| formula | symmetry | theory | result | experiment |
|---|---|---|---|---|
| As2PdU | P4/nmm | PBEsol+SOC | density of electronic states g(E) within roughly 0.2 eV on either side of the Fermi level 1.279 states/eV per atom; maximum local spin moment 0.987 μ_B; largest magnitude of the atomic orbital moment μ_L 1.675 μ_B | ordered moment 1.69 μB (for U, 8.7 K, neutron diffraction) |
| ordered PbSe0.5Te0.5 | P4/mmm | GAM | volume per atom 36 Å^3/atom | - |